Simulation summary

HfSn2GeO8 in P-4m2, neutral O vacancy defect (VO) (next to 1 Hf and 2 Sn), 24-atom cell by hybrid DFT (HSE06) -> calculated largest gap near EF 2.979 eV, calculated highest occupied to lowest unoccupied eigenvalue gap 2.979 eV
cubic calcium metasilicate perovskite in Pm-3m, substitutional Sr on the Ca site (SrCa), 7.14% Sr by evGW@r2SCAN -> calculated largest gap near EF 6.925 eV, calculated highest occupied to lowest unoccupied eigenvalue gap 6.925 eV
LaYS3 in P21/m, P substituting for S (5-fold site), 1 in 24 by hybrid DFT (HSE06) -> calculated largest gap near EF 1.309 eV, calculated highest occupied to lowest unoccupied eigenvalue gap 1.309 eV, net spin magnetisation per cell 1 μB
CuPN2 in I-42d, substitutional Sc on the Cu site (ScCu), 1 in 8 by DD-r2SCANH (remark: doubtful: the moment doesn't fit the electron count, so bands are partly filled on this k-mesh) -> calculated largest gap near EF 2.419 eV, calculated highest occupied to lowest unoccupied eigenvalue gap 0.000 eV, net spin magnetisation per cell 1.738 μB, largest atomic spin magnetic moment 0.708 μB
KAgRuCl6 in P312, substitutional Se on the Cl site (SeCl), 5.56% Se by evGW0@r2SCAN -> calculated largest gap near EF 1.214 eV, calculated highest occupied to lowest unoccupied eigenvalue gap 1.211 eV
Na3CrH6 in R-3, Cd substituting for Cr, 1 in 7 by DFT (r2SCAN) -> calculated largest gap near EF 2.147 eV, calculated highest occupied to lowest unoccupied eigenvalue gap 0.000 eV
SnSi2N4 in Cc, neutral Li at an interstitial site (Li_i), 28-atom cell by SOGGA11 -> calculated largest gap near EF 1.901 eV, calculated highest occupied to lowest unoccupied eigenvalue gap 0.000 eV
Cd5Zn2Te7 in R3m, neutral Te-on-Cd antisite (site 1 of 5), 42-atom cell by HISS -> calculated largest gap near EF 1.600 eV, calculated highest occupied to lowest unoccupied eigenvalue gap 1.600 eV
Cd4GaP7 in P1, close pair by hybrid DFT (HSE06) -> calculated largest gap near EF 0.920 eV, calculated highest occupied to lowest unoccupied eigenvalue gap 0.920 eV
K2PbZrSe4 in P2/m, P substituting for Se (6-fold site), 1 in 16 by DFT (r2SCAN) -> calculated largest gap near EF 0.723 eV, calculated highest occupied to lowest unoccupied eigenvalue gap 0.000 eV
ordered Mg0.25Zn0.75Te in Amm2, substitutional Cd on the Zn site (CdZn) (site 1 of 2), 8.33% Cd by hybrid DFT (HSE06) -> calculated largest gap near EF 2.128 eV, calculated highest occupied to lowest unoccupied eigenvalue gap 2.128 eV [observed: undoped Mg0.25Zn0.75Te (alloy, F-43m): band gap 2.4 eV (UV-vis-NIR transmittance)]
2H-gallium arsenide, substitutional Hf on the Ga site (HfGa), 6.25% Hf by hybrid DFT (HSE06) (remark: doubtful: the moment doesn't fit the electron count, so bands are partly filled on this k-mesh) -> calculated largest gap near EF 1.426 eV, calculated highest occupied to lowest unoccupied eigenvalue gap 0.000 eV, net spin magnetisation per cell 0.750 μB, largest atomic spin magnetic moment 0.223 μB [observed: undoped GaAs (cubic, F-43m): band gap 1.35 eV]
CaBi2O4 in C2/m by hybrid DFT (HSE06) -> calculated largest gap near EF 2.909 eV, calculated highest occupied to lowest unoccupied eigenvalue gap 2.909 eV
ordered Mg0.25Zn0.75Se in P-43m, neutral Zn vacancy defect (VZn), 32-atom cell by DFT (r2SCAN) (remark: doubtful: the moment doesn't fit the electron count, so bands are partly filled on this k-mesh) -> calculated largest gap near EF 2.108 eV, calculated highest occupied to lowest unoccupied eigenvalue gap 0.000 eV
RbBr2Cl in P-1, substitutional Se on the Br site (SeBr) (4-fold site), 1 in 12 by DFT-PBEsol -> calculated largest gap near EF 0.800 eV, calculated highest occupied to lowest unoccupied eigenvalue gap 0.475 eV
Sc3Ga3Al2N8 in Cmm2, substitutional Zn on the Al site (ZnAl) (site 2 of 2), 1 in 4 by DFT (r2SCAN) (remark: doubtful: the cells may be in different spin or electronic states, so their differences needn't come from the stated change) -> calculated largest gap near EF 2.775 eV